Calculated properties

Boltzmann equation in r²SCAN+rVV10 gives CaCl2-type CaBr2 (Pnnm) (temperature: 300) a mean phonon thermal conductivity κph at room temperature calculated using r2SCAN with van der Waals corrections of 1.57 W/m·K, a 300 K lattice thermal conductivity (LTC) in the lowest-κ direction from r2SCAN Boltzmann transport calculations of 1.38 W/m·K, a κL,max/κL,min at room temperature (r2SCAN, BTE) of 1.25, a mean phonon Γ/ω at room temperature (r2SCAN BTE) of 3.1 % and a coherence fraction κC/(κP + κC) at room temperature from r2SCAN BTE calculations of 7 %.
Boltzmann equation in r²SCAN+rVV10 predicts that CaCd2Sb2 (P-3m1, no. 164) (temperature: 300) has a mean phonon thermal conductivity κph at room temperature calculated using r2SCAN with van der Waals corrections of 2.19 W/m·K. In the lab, it shows a thermal conductivity of 1.06 W/(m K) (295 K, less the electrons' part, measured total less a negligible Wiedemann-Franz part).
Boltzmann equation in r²SCAN+rVV10 gives SrCa2I6 (P-31m, no. 162) (temperature: 300) a mean phonon thermal conductivity κph at room temperature calculated using r2SCAN with van der Waals corrections of 0.66 W/m·K.
Boltzmann equation in r²SCAN+rVV10 gives radium iodide (Fm-3m, no. 225) (temperature: 300) a mean phonon thermal conductivity κph at room temperature calculated using r2SCAN with van der Waals corrections of 1.27 W/m·K.
Boltzmann equation in r²SCAN+rVV10 predicts that BaCeAs2 (P63/mmc, no. 194) has a mean phonon thermal conductivity κph at room temperature calculated using r2SCAN with van der Waals corrections of 7.04 W/m·K.
Boltzmann equation in r²SCAN+rVV10 gives Ca3Sb2Te2S4 (R-3m) a mean phonon thermal conductivity κph at room temperature calculated using r2SCAN with van der Waals corrections of 2.39 W/m·K.
Boltzmann equation in r²SCAN+rVV10 predicts that Cs2PdSb2 (Cmcm, no. 63) (temperature: 300) has a mean phonon thermal conductivity κph at room temperature calculated using r2SCAN with van der Waals corrections of 0.39 W/m·K.